[DFT (LDA)] BaFeO2H (P4/mmm), spins up-up-down: density of states within about 0.4 eV of the Fermi level = 0.381 states/eV per atom, spin polarisation near the Fermi level = -8.88 %, largest spin moment on one atom = 2.415 μB
[G0W0+BSE] CdH12TeO9 (#146), on the lattice of MgH12TeO9: binding energy of the lowest direct exciton = 1.394 eV, energy of the lowest bright exciton = 5.649 eV, refractive index at 589 nm with excitons = 1.727
[DFT-HSE06] RhCu2Al4 (#65) (remark: without LO-TO splitting): highest zone-center phonon = 370 cm⁻¹
[DFT-r2SCAN] MgCu2TiTe4 (#42): calculated band gap = 0.69 eV
[DFT-PBEsol] Tl3AgH4 (#44), on the lattice of Cs3AgH4: calculated smallest direct gap = 1.338 eV
[HSE06+D3(BJ)] C4H11NO2 (#14), at 1.5 GPa: calculated band gap = 7.05 eV
[DFT (LDA)] YIrP (P-6m2): density of states within about 0.2 eV of the Fermi level = 0.676 states/eV per atom, mean Fermi velocity = 4.717 10⁵ m/s
[rSCAN] In2Pb (#225) (remark: doubtful): density of states within about 0.2 eV of the Fermi level = 0.264 states/eV per atom
[DFT-PBEsol] SnZrS2Se2, freestanding sheet, on the lattice of SnGeS2Se2 (remark: without LO-TO splitting): highest zone-center phonon = 340 cm⁻¹
[PBEsol+DMFT] TaVGe (Imma): largest lasting moment of a d shell in the paramagnet = 0.210 μB, largest instantaneous moment of a d shell = 1.840 μB, mass enhancement of the quasiparticles = 1.147
[DFT-HSE06] Fe2P2O7 (#12), +1% uniaxial strain along [010]: volume = 11.0 Å³ per atom; vs experimental value: unstrained Fe2P2O7 (P21/c): volume 11.11 Å³/atom (298 K, diffraction)
[HSE06+D3] C4H7BrINS2 (#9): calculated band gap = 3.67 eV